First-principles data

PBE0@PBE run on Zn2SeTe [No. 115], under 4 GPa finished: calculated energy band gap = 2.78 eV; vs observed: ZnSe0.5Te0.5 (alloy, F-43m) at ambient pressure: band gap = 2.12 eV
PBEsol run on InGaN2 [No. 115], uniaxial strain ∥ [001]: +2.4% finished: calculated energy band gap = 0.22 eV; vs observed: In0.5Ga0.5N (alloy, wurtzite, P63mc): band gap = 1.75 eV (film, 295 K, optical absorption)
PBE run on zinc-blende SiGe [No. 216], (001) biaxial strain, ε_∥ = -1.5%, ε_⊥ = 0 finished: calculated energy band gap = 0.49 eV; vs observed: Si0.5Ge0.5 (alloy, amorphous): optical gap = 1.43 eV (film, hydrogenated a-Si,Ge:H, about 50 at.% Ge, magnetron sputtered, Tauc plot)
HSE06@PBE run on wurtzite AlN [P63mc], +2% biaxial strain in the (0001) plane finished: calculated energy band gap = 5.09 eV; vs observed: unstrained AlN (wurtzite, P63mc): band gap = 6.0 eV (300 K)
PBEsol run on ScAl2N3 [No. 119], under uniaxial strain of -1.5% in the [110] direction, other dimensions fixed finished: calculated energy band gap = 2.33 eV
r2SCAN run on NaCl-type zinc sulfide (remark: doubtful: the gap is so narrow that the bands may be crossed or inverted) finished: calculated energy band gap = 0.13 eV; vs observed: ZnS (sphalerite, F-43m): band gap = 3.6 eV (at Γ)
PBE run on TiAgCuAl [No. 99] finished: calculated energy band gap = 0.00 eV
AM05 run on hexagonal close-packed yttrium, (0001)-plane biaxial strain: +0.5% finished: calculated energy band gap = 0.00 eV; vs observed: unstrained Y (α, P63/mmc): band gap = 0 eV (a metal, no gap)
GW (G0W0 from PBE) run on antifluorite sodium sulfide finished: calculated energy band gap = 4.23 eV
PBEsol+U run on MgZnO2 [P-6m2], -1% biaxial strain in the (0001) plane finished: calculated energy band gap = 2.26 eV; vs observed: Mg0.5Zn0.5O (alloy): band gap = 4.5 eV (film, metastable solid solution)
rev-vdW-DF2 run on platinum, +3.6% shear, axes [110] and [001] finished: calculated energy band gap = 0.00 eV; vs observed: unstrained Pt (Fm-3m): band gap = 0 eV (a metal, no gap)
PBE run on chalcopyrite ZnSnAs2 [I-42d] finished: calculated energy band gap = 0.00 eV; vs observed: band gap = 0.73 eV (chalcopyrite, at Γ)
PBE run on molybdenum, +3% shear, axes [001] and [110] finished: calculated energy band gap = 0.00 eV; vs observed: unstrained Mo (Im-3m): band gap = 0 eV (a metal, no gap)
HSE06 run on indium phosphide, uniaxial strain ∥ [001]: -1.5% finished: calculated energy band gap = 1.45 eV; vs observed: unstrained InP (F-43m): band gap = 1.29 eV (298 K)
LDA run on B2 YTl finished: calculated energy band gap = 0.00 eV
HSE06@PBE run on sodium chloride finished: calculated energy band gap = 6.46 eV; vs observed: band gap = 9.0 eV
LDA run on α-tin [No. 227], (001)-plane biaxial strain: -1% finished: calculated energy band gap = 0.00 eV; vs observed: unstrained Sn (Fd-3m): band gap = 0 eV (at an unstated temperature)
HSE06@PBE run on defect chalcopyrite zinc gallium selenide [No. 82] finished: calculated energy band gap = 2.42 eV; vs observed: band gap = 2.2 eV (defect chalcopyrite, 298 K, approximate)
PBEsol run on AuCu3-type ScGa3, (111) biaxial strain, ε_∥ = -2.25%, ε_⊥ = 0 finished: calculated energy band gap = 0.00 eV; vs observed: unstrained ScGa3 (Pm-3m): band gap = 0 eV (a metal, no gap)
PBE0@PBE run on wurtzite BP [P63mc], +2.4% biaxial strain in the (11-20) plane, other dimensions held finished: calculated energy band gap = 2.36 eV; vs observed: unstrained BP (phase not stated): band gap = 2.1 eV (indirect, approximate)
GW (G0W0 from PBE) run on zinc-blende aluminum phosphide [No. 216], (001)-plane biaxial strain: +1.2% finished: calculated energy band gap = 2.17 eV; vs observed: unstrained AlP (zincblende, F-43m): band gap = 2.45 eV (298 K, indirect)
GW (G0W0 from PBE) run on GeSi3 [No. 115] finished: calculated energy band gap = 0.84 eV
HSE06@PBE run on fluorite-type SrCl2 [Fm-3m], -1.5% uniaxial strain along [111] finished: calculated energy band gap = 6.72 eV; vs observed: unstrained SrCl2 (Fm-3m): band gap = 7.5 eV (Cl K and L2)
HSE06@PBE run on tetragonal silicon disulfide [No. 122], (001)-plane biaxial strain: -4.5% finished: calculated energy band gap = 3.71 eV